First-principles data

- SrSi2-type barium disilicide: DFT (r2SCAN) bulk modulus 57 GPa; vs measured: BaSi2 (Pnma): bulk modulus 27.9 GPa
- Na₆PBi (R3̄m), (0001)-plane biaxial strain: +1.2%: DFT (PBEsol) strain normal to the (0001) plane -0.164 %
- Co₂Bi₂BaO₇ (C2): PBE+U formation energy -1.74 eV per atom
- InAg (P6̄m2), uniaxially strained by +1% along [112̄0]: DFT-LDA volume 19.4 Å³ per atom
- AlMo₄S₈ (F4̄3m), (001)-plane biaxial strain: +1.5%: DFT (PBE) magnetic moment 0.00 μB per atom
- body-centered cubic rubidium: PW91 calculated band gap 0.00 eV; vs measured: band gap 0 eV (a metal, no gap)
- anatase-type tin dioxide (I4₁/amd): PET-OMAD-S (machine-learned potential) lowest optical phonon at the zone centre (negative if imaginary) 141.8 cm⁻¹
- WSeTe, sheet: hybrid DFT (HSE06) calculated band gap 1.96 eV
- AgTa₂ (P3̄m1): MACE-MPA-0 (machine-learned potential) formation energy 0.37 eV per atom
- ordered In₀.₅Ga₀.₅Se (R3m): PBE+D3(BJ) hole mass (harmonic mean over directions) 0.121 m_e, shear modulus (Hill average) 17.48 GPa, Young's modulus (Hill average) 43.57 GPa, elastic constant C11 75.32 GPa, elastic constant C12 21.58 GPa
- Ti3P-type Ta₃Si, uniaxially strained by -0.8% along [001]: DFT (r2SCAN) volume 16.7 Å³ per atom
- sodium indate (R3̄m): DFT-LDA (remark: doubtful: it includes the strain energy of another functional's geometry) formation energy -1.88 eV per atom
- Ge2BiSbTe5 (R3m), -1.5% biaxial strain in the (0001) plane: rev-vdW-DF2 lattice constant a 4.196 Å, lattice constant c 54.31 Å, density 6.700 g/cm³, mean distance to the nearest neighbour 2.957 Å, shortest distance from Ge to its first shell of neighbours 2.819 Å, longest distance from Ge to its first shell of neighbours 2.828 Å
- AlIn₂ScO₆ (P6̄m2): DFT (r2SCAN) calculated band gap 2.86 eV
- Sn₃Si₃C₂Ge₄ (Pmm2): DFT (r2SCAN) volume 20.0 Å³ per atom
- cubic hafnium oxide (Fm3̄m): PBE0@PBE calculated band gap 6.28 eV; vs measured: HfO2 (monoclinic, P21/c): band gap 5.8 eV